Calculations on Heusler GaNbCo2 with r2SCAN yield an atomic volume of 13.0 A^3/atom. In experiments on it, the volume is 13.17 Å³/atom (diffraction).
With TASK, we obtain for Rb2Cd3O4 (space group Cm) a calculated band gap of 1.70 eV.
Calculations on Zn2MgO3 (space group Cmc2_1) with Boltzmann equation in r2SCAN yield a proportion of κL due to wave-like phonon tunnelling at room temperature (Boltzmann equation, r2SCAN) of 0.79 %, a max-to-min anisotropy ratio of the phonon thermal conductivity at room temperature from r²SCAN BTE calculations of 1.25, a κ_lat along the lowest-conductivity axis (T = 300 K, BTE, r²SCAN) of 23.73 W/m·K, a mean phonon Γ/ω at room temperature (r2SCAN BTE) of 0.94 % and a lattice thermal conductivity (κxx + κyy + κzz)/3 at room temperature in r2SCAN of 26.0 W/m·K.
Calculations on Ga4InAs5 (space group Imm2) with r2SCAN+rVV10 yield a heat of formation of -0.41 eV atom⁻¹.